DFT results

HfZrN2 (P-6m2), (11-20) surface, 4.7 Å film by PET-OMAD-S (machine-learned potential) => surface energy 2.55 J/m2
(11-20)-oriented AlB2-type YB2 surface (P6/mmm), film thickness 6.5 Å by PET-MAD-S 1.6 (machine-learned potential) => surface energy 1.96 J/m2
ScAl2GaO6 (R3), neutral H_i defect, 40-atom simulation cell, with respect to the elemental phases by PBEsol => formation energy 2.92 eV
Ti2Ag, thin (001)-oriented layer, approximately 12 Å thick, with Hf on the outermost Ti sites by LDA => work function 4.45 eV
SnGe3S2Te2 (Pm) by PBE => volume 26.2 Å³/atom
K2PdBr4 (P4/mmm) by PBE => lattice constant a 7.541 Å, lattice constant c 4.431 Å, density 3.324 g/cm³, mean distance to the nearest neighbour 2.757 Å, mean distance from K to its 8 nearest neighbours 3.472 Å [measured: a = 7.409, c = 4.309 Å (X-ray diffraction), density = 3.559 g/cm³]
(001)-oriented β-TaNO surface, film thickness 7.7 Å by TPSS => ionization potential 6.83 eV
(010)-oriented Ga3As2Sb surface (Imm2), film thickness 18.5 Å by HSE06@PBE => ionization potential 4.83 eV
SnSb2Te4 (R-3m) by HSE06 => calculated band gap 0.34 eV
(11-20)-oriented Mg2Zn3S5 surface (R3m), film thickness 3.9 Å by PBEsol => electron affinity 3.28 eV
(110)-oriented zinc-blende CdS surface (F-43m), film thickness 4.2 Å by PW91 => ionization potential 6.05 eV [measured: CdS (phase not stated): ionisation energy = 6.7 eV (single crystal, (110) face, 1x1 surface)]
PdAu (R-3m), neutral O_i defect, +1% biaxial strain in the (0001) plane (cubic {111}), 32-atom supercell, Au-rich conditions by PBE (remark: doubtful: it includes the strain energy of another functional's geometry) => formation energy 1.64 eV
HfTi7Si8 (Pm), neutral H interstitial, 32-atom cell, from the pure elements by PET-MAD-S 1.6 (machine-learned potential) => formation energy 0.26 eV
Nb6GaGe (Pm-3) by PBE => density of states within about 0.4 eV of the Fermi level 1.183 states/eV per atom, energy of mixing from Nb3Ge and Nb3Ga in the Pm-3n structure -0.229 meV/atom
(11-20)-oriented MgCdZn2S4 surface (P3m1), film thickness 7.9 Å by PBE => surface energy 0.37 J/m2
PbSn2SSe2 (P3m1), Bi_Sn defect (next to 3 S and 3 Se), 25% Bi-doped by r2SCAN+rVV10 => calculated gap between filled and empty levels 0.000 eV
Ir3Pt (P63/mmc) by LDA => density of states within about 0.2 eV of the Fermi level 1.517 states/eV per atom
ZrTiN2 (P-6m2) by PBE => volume 10.9 Å³/atom
BiSbTe3 (P2/m), 2D sheet, 1 layer thick by HSE06@PBE => electron affinity 4.05 eV
MgGa3 (P63/mmc) by LDA (remark: doubtful) => density of states within about 0.4 eV of the Fermi level 0.430 states/eV per atom
PtCu5 (Cmmm), neutral V_Cu defect (site 2 of 3), supercell of 36 atoms by PBEsol => density of states within about 0.4 eV of the Fermi level 0.355 states/eV per atom
GaAl2AsP2 (Imm2) by PBE => bulk modulus 75 GPa
(010)-oriented PtPdGeSi surface (Pmc21), film thickness 18.3 Å by PET-MAD-S 1.6 (machine-learned potential) => surface energy 1.59 J/m2
ScAl2N3 (P63mc), C_N defect (next to 3 Al and 1 Sc), 4.17% C-doped by r2SCAN => lattice constant a 3.249 Å, lattice constant c 15.43 Å, mean distance from the doped site to its 4 nearest neighbours 2.046 Å, change in volume per atom 0.614 %
(0001)-oriented InCu3O2 surface (R-3m), film thickness 16.2 Å by r2SCAN => density of states within about 0.2 eV of the Fermi level 0.033 states/eV per atom
Sc2Ge2Te5 (P-3m1), neutral V_Te defect (next to 3 Sc), 36-atom simulation cell, with respect to the elemental phases by rev-vdW-DF2 => formation energy 3.39 eV
La2O3 (C2/m), Ba_La defect, biaxial ε_∥ = -4.5% on (11-20), 25% Ba by PBEsol => net spin moment of the cell 1 μB, largest spin moment on one atom 0.265 μB
SbInSeTe2 (R3m), 2D sheet, 3L by PBE+D3(BJ) => mean distance to the nearest neighbour 2.931 Å, height between the outermost atoms 26.11 Å, mean spacing of the layers 9.656 Å
Cd2HgZnS4 (P3m1), neutral S vacancy (next to 1 Cd and 3 Hg), 32-atom cell, from the pure elements by PBEsol => formation energy 1.68 eV
HfVO4 (Pc) by PBEsol => magnetic moment 0.17 μB/atom
GeSSe, 2D sheet, biaxially strained in-plane by -1% by r2SCAN (remark: doubtful) => electron affinity 5.75 eV
SnSi7 (P-43m) by PBE => density 2.960 g/cm³, mean distance to the nearest neighbour 2.413 Å, lattice constant a 5.613 Å, mean distance from Si to its 4 nearest neighbours 2.416 Å, mean distance from Sn to its 4 nearest neighbours 2.547 Å